DFT results

Formula, Space group, Case, Theory, Remark, Result, observed
Te2MoO9, P4/mmm, at 2.5 GPa, MACE-MPA-0 (machine-learned potential), -, cell volume per atom 13.8 Å³/atom, -
wurtzite GaP, -, -, GGA-PBE, doubtful, ε(0) 12.5, "GaP (cubic, F-43m): static permittivity 11.1"
CoTa, Pm3̄m, -, GGA-PBEsol, not the ground state; doubtful, density of states N(E) averaged over approximately EF ± 0.2 eV 1.204 states/eV per atom; arithmetic mean of the Voigt and Reuss shear moduli 22.71 GPa; Young's modulus E in the Hill approximation 65.21 GPa; elastic stiffness constant C11 170.4 GPa; elastic stiffness constant C12 167.6 GPa; Poisson's ratio νH in the Hill approximation 0.435, -
HfNb2TaC4, R3m, on the lattice of HfNb2VC4, r²SCAN, -, density of states N(E) averaged over approximately EF ± 0.2 eV 0.273 states/eV per atom, -
SrCl2, Pnnm, -, r²SCAN+D3(BJ)-ATM, -, calculated VBM–CBM gap 6.07 eV, SrCl2 (Fm-3m): band gap 7.5 eV (Cl K and L2)
ZrBaO₃, I4/mcm, -, GGA-PBE, -, calculated VBM–CBM gap 3.15 eV, "ZrBaO3 (Pm-3m): band gap 4.97 eV (powder, 295 K, diffuse reflectance)"
tetragonal HfO₂, -, -, GW (G0W0 from LDA), -, calculated VBM–CBM gap 6.52 eV, "HfO2 (monoclinic, P21/c): band gap 5.7 eV"
S, P3₂21, +3% uniaxial strain along [1-100], r²SCAN+D3(BJ), -, calculated VBM–CBM gap 1.93 eV, unstrained S (Fddd): band gap 2.5 eV